Calculated properties

## CsKNaP in P-3m1, no. 164
SevenNet-l3i5 (machine-learned potential) results
V/N: 35.0 A^3/atom

## Ru4Rh2NiAl7 in C2/m, no. 12
r²SCAN results
V/N: 13.0 A^3/atom

## Sn4SeS3 in Pm
r2SCAN+rVV10 results
V/N: 24.9 A^3/atom

## CaGaSn in P63/mmc, no. 194, at 2 GPa
PET-MAD-S 1.6 (machine-learned potential) results
V/N: 24.5 A^3/atom

## Lu2Pt2O7 in Fd-3m
MACE-MPA-0 (machine-learned potential) results
V/N: 11.8 A^3/atom

## MgTlO6Br in P312, no. 149
WC results
V/N: 11.7 A^3/atom

## gamma-CuI in F-43m
PET-MAD-S 1.6 (machine-learned potential) results
V/N: 27.2 A^3/atom
experimental value: volume 29.08 Å³/atom (diffraction)

## Ru2Pt2PdMn2Ni in C2/m
r²SCAN results
remark: doubtful
V/N: 13.8 A^3/atom

## TiMo2TaTe8 in P-6m2
vdW-DF3-opt1 results
V/N: 25.8 A^3/atom

## Ru2NiCuAl2 in P4mm, no. 99, -0.5% uniaxial strain along [100]
GGA-PBEsol results
V/N: 12.5 A^3/atom

## LaGaSbBi in C2221, no. 20
PET-MAD-S 1.6 (machine-learned potential) results
V/N: 29.0 A^3/atom

## Mo5Ag3 in C2/m, no. 12
r²SCAN results
V/N: 16.2 A^3/atom

## Mg5In in Amm2, no. 38
GGA-PBEsol results
V/N: 22.5 A^3/atom

## W2TiSe6 in P-6m2, no. 187
GFN1-xTB (tight binding) results
remark: doubtful: it relaxed to a cell whose proportions differ from the given one's by over 8%
V/N: 19.3 A^3/atom

## LiAlZr2O6 in Pmm2, no. 25
GGA-PBEsol results
V/N: 12.8 A^3/atom

## Mo4Rh8Co3Ni in Cm, no. 8, +2% biaxial strain in the (010) plane
GGA-PBEsol results
V/N: 13.4 A^3/atom